Computed values

* orthorhombic SnHgSeTe (#25): DFT-r2SCAN density of states N(E) averaged over approximately EF ± 0.2 eV 0.195 states/eV per atom, average Fermi velocity 7.530 10⁵ m/s
* orthorhombic PdNiGeSi (#25), at 3 GPa: DFT-PBE density of states N(E) averaged over approximately EF ± 0.2 eV 0.310 states/eV per atom, average Fermi velocity 6.149 10⁵ m/s
* hexagonal YFe5 (#191): DFT-PBEsol density of states N(E) averaged over approximately EF ± 0.2 eV 0.890 states/eV per atom, spin polarization near EF 4.93 %, max. atomic spin moment ms 1.948 Bohr magnetons
* cubic Ta6GeSi (#200), +2% biaxial strain in the (001) plane: DFT-r2SCAN density of states N(E) averaged over approximately EF ± 0.2 eV 0.931 states/eV per atom, E(ε) − E(0) 14.26 meV per atom, ⟨σ∥⟩ (tension positive) 7.119 GPa
* trigonal NbMoN2 (#164): DFT (LDA) density of states N(E) averaged over approximately EF ± 0.2 eV 0.385 states/eV per atom
* dhcp aluminum: WC+SOC density of states N(E) averaged over approximately EF ± 0.2 eV 0.412 states/eV per atom
* orthorhombic TiTaNbN3 (#44), +3.6% biaxial strain in the (010) plane: DFT-r2SCAN density of states N(E) averaged over approximately EF ± 0.2 eV 0.311 states/eV per atom, E(ε) − E(0) 46.72 meV per atom, ⟨σ∥⟩ (tension positive) 18.93 GPa
* tetragonal NiAl (nickel monoaluminide) (#129), on the lattice of NiCu: DFT-PBE density of states N(E) averaged over approximately EF ± 0.2 eV 0.504 states/eV per atom, average Fermi velocity 5.279 10⁵ m/s
* tetragonal Th2In (#140): DFT (LDA) density of states N(E) averaged over approximately EF ± 0.2 eV 1.070 states/eV per atom
* orthorhombic Na3SbAs2Br2 (#42): DFT-PBEsol (remark: doubtful) density of states N(E) averaged over approximately EF ± 0.2 eV 0.376 states/eV per atom
* monoclinic Fe6Co (#12): DFT-PBE density of states N(E) averaged over approximately EF ± 0.2 eV 0.750 states/eV per atom, spin polarization near EF 22.84 %, max. atomic spin moment ms 2.472 Bohr magnetons
* FeAl (Pm-3m), +2.4% biaxial strain in the (001) plane: DFT-r2SCAN density of states N(E) averaged over approximately EF ± 0.2 eV 1.127 states/eV per atom, average Fermi velocity 3.233 10⁵ m/s, spin polarization near EF -58.15 %, max. atomic spin moment ms 1.936 Bohr magnetons; vs experiment: unstrained FeAl (Pm-3m): ordered moment 0 μB (for Fe)
* beta-Zr (Im-3m), at 0.5 GPa: DFT-PBEsol density of states N(E) averaged over approximately EF ± 0.2 eV 1.819 states/eV per atom, average Fermi velocity 4.011 10⁵ m/s
* fluorite-type lutetium dihydride (#225), -1% biaxial strain in the (111) plane: DFT-PBE density of states N(E) averaged over approximately EF ± 0.2 eV 0.189 states/eV per atom, average Fermi velocity 7.261 10⁵ m/s, E(ε) − E(0) 1.441 meV per atom, ⟨σ∥⟩ (tension positive) -2.305 GPa
* Cu3In (Pm-3m): DFT-r2SCAN density of states N(E) averaged over approximately EF ± 0.2 eV 0.274 states/eV per atom, average Fermi velocity 12.24 10⁵ m/s
* LaY (P-6m2): DFT (LDA) density of states N(E) averaged over approximately EF ± 0.2 eV 1.651 states/eV per atom